Calculated properties

Ba2PbSnO6 (P4/mmm), -1.5% (001) biaxial strain by GGA-PBE (remark: doubtful) → average DOS within approximately ±0.2 eV of the Fermi level 0.068 states/eV per atom
K3SbS4 (Cmc21), +2% (001) biaxial strain by GGA-PBE → harmonic mean of the directional hole effective masses 2.003 m_0, E(ε) − E(0) 2.096 meV atom⁻¹, average in-plane normal stress (+ tensile, − compressive) 0.571 GPa
MgTe (P63mc), +1% uniaxial strain along [11-20] by HSE06@PBE → calculated band gap E_g 3.2 eV; vs experimental value: unstrained MgTe (phase not stated): band gap = 3.5 eV (approximate value)
HfTaNbN3 (Imm2) by PET-OMat-S (machine-learned potential) → lowest q = 0 optical phonon frequency ν_opt (minus sign if imaginary) -87.51 cm⁻¹
CoNiSi (Pnma) by GGA-PBE → largest on-site spin moment 0.080 μB
BiSbSTe2, nanosheet by HSE06@PBE (remark: doubtful) → VBM depth below vacuum 5.3 eV
Ni2Ga (P63/mmc) by MACE-MPA-0 (machine-learned potential) → E_f -0.3 eV per atom
MgHgZn6S8 (P3m1) by GGA-PBEsol → calculated band gap E_g 1.1 eV
AlSb (I-4m2) by WC → average DOS within approximately ±0.2 eV of the Fermi level 0.389 states/eV per atom, average Fermi velocity 11.62 10⁵ m/s
Fe3CoNi8 (Pmmm), -1.2% (001) biaxial strain by MACE-MPA-0 (machine-learned potential) → average volume per atom 11 A^3/atom
zinc-blende BeSe (F-43m) by PET-MAD-S 1.6 (machine-learned potential) → average volume per atom 17 A^3/atom
Fe5ZnO8 (F-43m), +1.2% uniaxial deformation along [110] by PET-OMat-S (machine-learned potential) → average volume per atom 11 A^3/atom
YN (P-6m2) by PET-MAD-S 1.6 (machine-learned potential) → average volume per atom 15 A^3/atom; vs experimental value: YN (Fm-3m): volume = 14.50 Å³/atom (diffraction)
InAl (R-3m) by r²SCAN (remark: doubtful: the k-mesh, or the interpolation on it, may be too coarse) → average DOS within approximately ±0.2 eV of the Fermi level 0.418 states/eV per atom, average Fermi velocity 14.27 10⁵ m/s
AuAg2Sn (P-6m2) by MACE-MPA-0 (machine-learned potential) → elastic modulus C44 13.66 GPa, Poisson's ratio ν_H in the Hill approximation 0.410, longitudinal acoustic velocity (polycrystalline average) 2.754 km/s, polycrystalline transverse sound velocity 1.077 km/s, elastic Debye temperature θ_D 133.4 K
NiClI (R3m) by PBE+D3(BJ) (remark: without LO-TO splitting) → highest Γ-point phonon frequency 223 cm⁻¹
Sc2ZnSi (P4/mmm), at 4.5 gigapascals by r²SCAN → average DOS within approximately ±0.2 eV of the Fermi level 0.567 states/eV per atom, average Fermi velocity 3.235 10⁵ m/s
NbMoS4 (P-6m2) by PBE+D3(BJ) → ρ 4.896 g/cm³, average nearest-neighbor distance 2.432 Å, unit-cell parameter a 3.223 Å, c-axis lattice parameter 11.96 Å, mean bond length between the Nb site and its 6 nearest neighbours 2.449 Å
Pb2TiHfO6 (Amm2), at 1.5 gigapascals by GGA-PBEsol → longest O bond length in the first coordination shell 2.066 Å, change in cell volume -1.156 %
WPF (P-6m2) by r2SCAN+rVV10 → average DOS within approximately ±0.2 eV of the Fermi level 0.845 states/eV per atom
CoRu2Cu (P-6m2) by GGA-PBE → magnetic moment 0.3 μB per atom
Sc2AlN3 (P-3m1) by SevenNet-0 (machine-learned potential) → lowest q = 0 optical phonon frequency ν_opt (minus sign if imaginary) 151.7 cm⁻¹
TiZrS4 (P-3m1), +1.2% (0001) biaxial strain by LDA → E(ε) − E(0) 3.052 meV atom⁻¹, average in-plane normal stress (+ tensile, − compressive) 2.057 GPa
Fe3Co2Pt (P4/mmm) by MACE-MPA-0 (machine-learned potential) → G_Hill 61.01 GPa, VRH Young's modulus 165.5 GPa, elastic modulus C11 274.8 GPa, elastic modulus C12 102.9 GPa, elastic modulus C13 199.1 GPa, elastic modulus C33 238.8 GPa